First-principles data

According to PBEsol, ordered Ga0.5Al1.5O3 in Cm has a minimum distance from Al to its nearest neighbors of 1.763 Å and a longest Al–X distance (X = first-shell neighbor) of 2.015 Å. According to HSEsol, YLaAl2O6 in P-3m1 has a theoretical bandgap energy of 5.0 eV. At the SevenNet-0 (machine-learned potential) level, LuGa3O6 in Cm (remark: without LO-TO splitting) shows an ω_max(Γ) of 714 cm⁻¹. According to HSE06@PBE, ordered Sn0.25Si0.75O2 in C2/m (under uniaxial strain of -2% in the [010] direction) has a theoretical bandgap energy of 5.6 eV. According to PBEsol, wurtzite lithium fluoride (+1% biaxial strain parallel to (11-20)) has a lowest Γ-point phonon frequency excluding acoustic modes (imaginary reported as negative) of 139.9 cm⁻¹ and a ⟨ε_∞⟩ of 1.901. Experimentally, unstrained LiF (Fm-3m) has an electronic permittivity of 1.92 (square of refractive index). At the PBEsol level, Sr2HfSnN4 in C2/m (remark: doubtful) shows an electron effective mass of 0.45 m_0. According to PBEsol, ordered Mg0.5Zn0.5Te in R3m has a lowest Γ-point phonon frequency excluding acoustic modes (imaginary reported as negative) of 39.15 cm⁻¹. At the SevenNet-l3i5 (machine-learned potential) level, YBiTeSe in R3m (remark: without LO-TO splitting) shows an ω_max(Γ) of 151 cm⁻¹. At the PBE level, Li6SiMoO8 in Pm (+3% biaxial strain in the (001) plane, other dimensions held) shows an average nearest-neighbor distance of 1.807 Å, a minimum distance from Si to its nearest neighbors of 1.665 Å and a longest Si–X distance (X = first-shell neighbor) of 1.676 Å. At the PBEsol level, ScGa2AlO6 in R3 shows a bulk elastic modulus of 209 GPa. According to PET-OMat-S (machine-learned potential), CaCl2-type calcium dibromide has an average volume per atom of 34 Å³ per atom. In experiments on it, the volume is 32.74 Å³/atom (diffraction). According to PBE+D3(BJ), SiPCl in Ima2 has a reciprocal of the direction-averaged inverse hole effective mass of 1.062 m_0. According to PET-OMAD-S (machine-learned potential), ordered Hg0.5Mg0.5S0.75Se0.25 in P3m1 has a lowest Γ-point phonon frequency excluding acoustic modes (imaginary reported as negative) of 20.54 cm⁻¹. At the PBE+D4 level, AlBAs2 in P-6m2 shows an average volume per atom of 21 Å³ per atom. According to PBE+U, ordered Ba0.5Sr0.5VO3 in P63/mmc has a lattice parameter along the a axis of 5.709 Å and a unit-cell parameter c of 9.250 Å. At the RPBE level, antiperovskite Mn3ZnC shows a theoretical bandgap energy of 0.0 eV. According to PBE, GdPtHgCd in F-43m has a density of states within about 0.2 eV of the Fermi energy of 0.603 states/eV per atom, an average electron speed at the Fermi level of 6.554 10⁵ m/s, a spin polarisation in the vicinity of the Fermi level of -1.86 %, a shear modulus (VRH average) of 15.60 GPa, a modulus of elasticity (Hill average) of 44.05 GPa and an elastic stiffness coefficient c11 of 97.99 GPa. According to r²SCAN, alpha-NaS in P-62m has an average volume per atom of 22 Å³ per atom. Experiment gives NaS (R-3m) a volume of 26.23 Å³/atom (diffraction). According to r²SCAN, SrAl2PbO6 in P4/mmm (pressurized to 6 GPa) has a ΔV/V of -3.462 %. According to SevenNet-0 (machine-learned potential), Zn3SSeTe in P3m1 has a lowest Γ-point phonon frequency excluding acoustic modes (imaginary reported as negative) of 43.12 cm⁻¹. At the PET-MAD-S 1.6 (machine-learned potential) level, hexagonal InGaO3 in P63/mmc (remark: without LO-TO splitting) shows an ω_max(Γ) of 673 cm⁻¹. At the LDA level, ordered Mg0.2Zn0.8S0.8Se0.2 in R3m (under uniaxial strain of -0.75% in the [1-100] direction) shows an average volume per atom of 20 Å³ per atom. According to PBEsol, periclase (magnesia) (-1.5% biaxial strain parallel to (111)) has an ε(0) of 9. Experiment gives unstrained MgO (periclase, Fm-3m) a static permittivity of 9.65 (at 1 MHz). At the MACE-MPA-0 (machine-learned potential) level, Zr3Si3N8 in Imm2 shows a lowest Γ-point phonon frequency excluding acoustic modes (imaginary reported as negative) of 77.71 cm⁻¹.